Computed values

Ru3Rh in Pm-3m, +1% biaxial strain in the (110) plane
functional: GGA-PBEsol
remark: without LO-TO splitting
highest zone-center phonon frequency: 188 cm⁻¹

smithsonite (zinc carbonate)
functional: PET-MAD-S 1.6 (machine-learned potential)
volume: 9.3 Å³ per atom
measured: volume = 9.39 Å³/atom (diffraction)

InGa2P3 in P6_3mc, at the lattice parameters of InGa2As3
functional: HSE
calculated smallest direct gap: 0.840 eV

TaNbN2 in Imm2, ε_biax = +0.8% in the (001) plane
functional: GGA-PBE
volume: 11.0 Å³ per atom